## orthorhombic Rb$_{2}$AcF$_{5}$ (space group Cmcm)
r²SCAN results
average volume per atom: 19.8 Å³/atom

## tetragonal CsAl$_{3}$Sb$_{2}$Te$_{2}$ (space group I$\bar{4}$m2), (001) surface
band alignment in G0W0 (on r2SCAN's bands) results
G0W0 ionization potential: 2.54 eV
electron affinity χ of the lowest-energy surface from G_0W_0: 0.29 eV

## rhombohedral NaBa$_{6}$Nb(BO$_{3}$)$_{6}$ (space group R$\bar{3}$)
HSE06 results
computed bandgap: 4.42 eV

## monoclinic IrCu (space group C2/m)
r²SCAN results
average volume per atom: 12.9 Å³/atom

## triclinic Tm$_{3}$Bi$_{13}$O$_{24}$ (space group P1)
r²SCAN results
G-modulus: 39 GPa
elastic modulus (E): 98 GPa

## tetragonal SrY$_{2}$Ge$_{4}$O$_{12}$ (space group P4/nbm)
r²SCAN results
net spin moment: 0.00 μB/atom

## pyrite iridium ditelluride, (100) surface, slab: large
RPBE results
RPBE adsorption energy of H: -0.48 eV
energy of adsorption of OOH (GGA-RPBE): 3.74 eV
RPBE adsorption energy of H relative to that of OOH: -4.23 eV

## trigonal TaPd$_{6}$Cu$_{2}$ (space group P$\bar{3}$1m)
r²SCAN results
B$_{0}$: 180 GPa

## orthorhombic LaTi$_{3}$NbN$_{5}$ (space group Pmmn)
r2SCAN, harmonic results
lowest Γ-point optical phonon frequency (r2SCAN, negative if imaginary): 59 cm^-1
r2SCAN wavenumber of the highest optical mode at Γ excluding the non-analytical term: 562 cm^-1
softest cell-doubling zone-boundary phonon in r2SCAN (imaginary frequencies given as negative): 24 cm^-1
largest-magnitude imaginary frequency in the r2SCAN phonon spectrum (shown as negative, 0 if none): 0 cm^-1
ω$_{max}$ (r2SCAN): 652 cm^-1
centre of gravity of the r²SCAN vibrational density of states: 344 cm^-1

## chalcopyrite copper aluminum diselenide (space group I$\bar{4}$2d)
HSE06 results
computed bandgap: 2.33 eV
expt.: band gap 2.71 eV (chalcopyrite)

## Mn40Fe15Be (space group P1)
r²SCAN results
average volume per atom: 12.8 Å³/atom

## SnSe (space group Cmcm)
HSE06+D3 results
average volume per atom: 24.9 Å³/atom
expt.: SnSe (Fm-3m): volume 27.27 Å³/atom (diffraction)

## triclinic AgBi$_{2}$TaTe$_{2}$O$_{10}$ (space group P$\bar{1}$)
HSE06 results
average volume per atom: 15.8 Å³/atom

## tetragonal Pr$_{4}$Bi$_{2}$O (space group I4/mmm)
r2SCAN+rVV10 results
remark: 4f moments left out
net spin moment: 0.00 μB/atom

## orthorhombic Sc$_{3}$Zr$_{6}$Ga$_{2}$Ge$_{6}$Te (space group Pnma)
r2SCAN+rVV10 results
net spin moment: 0.00 μB/atom

## monoclinic Sc$_{5}$NSe$_{5}$ (space group C2/m), (101) surface
r²SCAN results
remark: on (101), with the saddle 0.24 eV below the gas
energy barrier for dissociating gaseous NH$_{3}$ on the surface (r²SCAN): 0.00 eV

## monoclinic MnGaO$_{3}$ (space group C2/m)
r²SCAN results
G-modulus: 62 GPa
elastic modulus (E): 160 GPa

## tetragonal SrRhGe$_{3}$ (space group I4mm)
r²SCAN results
B$_{0}$: 90 GPa

## trigonal AgSb$_{2}$Se$_{6}$ (space group P$\bar{3}$1m), (10$\bar{1}$1) surface
r2SCAN+rVV10 results
surface energy per unit area: 0.27 J m⁻²

## triclinic Mg$_{8}$Hg$_{2}$AlMoTe$_{12}$ (space group P1)
r2SCAN+rVV10 results
net spin moment: 0.00 μB/atom

## TeS (space group P3121)
r2SCAN+rVV10 results
average volume per atom: 28.6 Å³/atom

## hexagonal LiRa$_{2}$BiSe (space group P6$_{3}$/mmc)
r2SCAN+rVV10 results
average volume per atom: 37.0 Å³/atom

## tetragonal GdZr$_{6}$WO$_{16}$ (space group I422)
r²SCAN results
remark: the magnetic order is undecided
maximum atomic magnetic moment μ$_{max}$: 6.88 Bohr magnetons
μ$_{0M}$: 0.34 T
ferromagnetic stabilization energy relative to the lowest competing magnetic order: -2 meV per magnetic atom

## tetragonal CuCd$_{2}$InS$_{4}$ (space group I$\bar{4}$2m), neutral copper vacancy
r²SCAN results
total magnetic moment difference (cell with one vacancy minus perfect cell): 0.00 Bohr magnetons